Formula	Symmetry	experiment	Theory	Theoretical E<sub>g</sub> [eV]
stannite-type CuMn<sub>2</sub>InSe<sub>4</sub>	-	-	DFT (PBE)	0.76
LiVNi4Ga4	R-3m	-	r2SCAN meta-GGA	0.00
KCaLaF<sub>6</sub>	P-6, #174	-	HSE06 hybrid DFT	9.40
lithium tetrafluoroaluminate	Cmcm, #63	-	DD-r2SCANH	13.97
Zn2PN3	Cmc21	band gap = 3.8 eV (powder, 295 K, diffuse reflectance)	DD-RSH-CAM with spin-orbit coupling	4.80
silver copper sulfide	Cmcm, #63	AgCuS (room-temperature orthorhombic (beta), Cmc21): band gap = 0.9 eV (optical diffuse reflectance)	DD-r2SCANH with spin-orbit coupling	1.73
Ag<sub>3</sub>NbSe<sub>4</sub>	P-43m, #215	-	HSE06 hybrid DFT	2.18
AgCoSeCl	I2<sub>1</sub>2<sub>1</sub>2<sub>1</sub>, #24	-	r2SCANh	2.34
ordered Mg<sub>0.5</sub>Zn<sub>0.5</sub>P<sub>2</sub>	Pc, #7	-	r2SCANh	2.11
rhombohedral double perovskite Ba<sub>2</sub>BiTaO<sub>6</sub>	-	Ba2BiTaO6 (R-3): band gap = 3.2 eV (film, 40 nm, optical absorption)	r2SCANh	3.56
cubic strontium nickel tungstate	Fm-3m, #225	Sr2NiWO6 (I4/m): band gap = 3.3 eV (powder, UV-vis diffuse reflectance)	r2SCAN+U	3.61
magnesium hexafluorosilicate	R-3, #148	-	DD-r2SCANH	15.12